Calculated properties

| crystal | space group | case | method | result | lab value |
|---|---|---|---|---|---|
| Rb2KAsF6 | #225 | - | r2SCAN | lattice parameter along the a axis 9.075 Å; density ρ 3.546 g/cc; ⟨d_NN⟩ 2.325 Å; minimum first-shell distance around F 2.047 Å; maximum distance from F to its first-shell neighbors 2.047 Å | - |
| Si2GeO6 | #5 | -1.5% axial strain in the [100] direction | PBE | lattice parameter along the a axis 8.679 Å; b 5.014 Å; c 5.592 Å; density ρ 3.068 g/cc; ⟨d_NN⟩ 1.645 Å | - |
| CuO | P42/mmc | +1% biaxial strain in the (001) plane | PBE | lattice parameter along the a axis 2.988 Å; c 5.141 Å; density ρ 5.756 g/cc; ⟨d_NN⟩ 1.971 Å; minimum first-shell distance around Cu 1.971 Å; maximum distance from Cu to its first-shell neighbors 1.971 Å | unstrained CuO (tenorite, C2/c): density = 6.5 g/cm³ (mineral specific gravity) |
| ordered Si0.5Ge0.5 | #51 | -0.8% axial strain in the [001] direction | PBEsol | lattice parameter along the a axis 3.935 Å; b 3.944 Å; c 5.507 Å; density ρ 3.913 g/cc; ⟨d_NN⟩ 2.385 Å; minimum first-shell distance around Ge 2.404 Å | - |
| Ti2NbCN2 | #156 | - | PBEsol | lattice parameter along the a axis 3.037 Å; c 7.442 Å; density ρ 6.385 g/cc; ⟨d_NN⟩ 2.125 Å | - |
| YSc2In3N6 (yttrium scandium indium nitride) | #12 | - | PBEsol | lattice parameter along the a axis 10.38 Å; b 4.639 Å; c 6.558 Å; density ρ 6.742 g/cc; ⟨d_NN⟩ 2.262 Å; cell angle beta (conventional cell) 108.8 deg | - |
| HfFe6Ge6-type LuMn6Sn6 | - | - | PBE | lattice parameter along the a axis 5.433 Å; c 8.965 Å; density ρ 8.816 g/cc; ⟨d_NN⟩ 2.758 Å | a = 5.507, c = 8.994 Å |
| Mn2O3 | Ia-3 | - | PBEsol | lattice parameter along the a axis 9.382 Å; density ρ 5.079 g/cc; ⟨d_NN⟩ 1.916 Å; shortest Mn nearest-neighbor distance 1.910 Å | a = 9.41 Å (β, cI80), density = 4.81 g/cm³ (given as specific gravity) |
| Eu5Al5Sn | P-6m2 | - | PBE+U | lattice parameter along the a axis 5.753 Å; c 10.64 Å | - |
| La2ScAlO6 (lanthanum scandium aluminum oxide) | #148 | - | PBE | lattice parameter along the a axis 5.615 Å; c 13.53 Å; density ρ 6.009 g/cc; ⟨d_NN⟩ 2.046 Å | - |
| ordered Ta0.25Nb0.75O2 | #65 | - | PBEsol | lattice parameter along the a axis 6.959 Å; b 6.967 Å; c 5.773 Å; density ρ 6.973 g/cc; ⟨d_NN⟩ 2.012 Å | - |
| YSc4InN6 (yttrium scandium indium nitride) | #12 | +2.4% biaxial strain parallel to (001) | r2SCAN | lattice parameter along the a axis 5.762 Å; b 10.06 Å; c 5.579 Å; density ρ 5.106 g/cc; ⟨d_NN⟩ 2.266 Å; minimum first-shell distance around Y 2.334 Å | - |
| Ti3VO8 (titanium vanadium oxide) | #115 | -1.6% axial strain in the [001] direction | PBE | lattice parameter along the a axis 3.804 Å; c 9.477 Å; density ρ 3.905 g/cc; ⟨d_NN⟩ 1.940 Å; minimum first-shell distance around Ti 1.943 Å; maximum distance from Ti to its first-shell neighbors 2.013 Å | - |
| LaAgO3 (lanthanum silver oxide) | #221 | pressure: 10 GPa | r2SCAN | lattice parameter along the a axis 3.989 Å; density ρ 7.714 g/cc; ⟨d_NN⟩ 2.160 Å; minimum first-shell distance around Ag 1.994 Å; maximum distance from Ag to its first-shell neighbors 1.994 Å; change in cell volume -5.189 % | - |
| GaAlN2 | R-3m | +2% biaxial strain in the (0001) plane | PBEsol | lattice parameter along the a axis 2.984 Å; c 14.26 Å; density ρ 5.651 g/cc; ⟨d_NN⟩ 2.079 Å; minimum first-shell distance around N 2.065 Å; maximum distance from N to its first-shell neighbors 2.121 Å | - |
| Mn2CoBGe | #140 | - | PBE | lattice parameter along the a axis 5.312 Å; c 7.946 Å | - |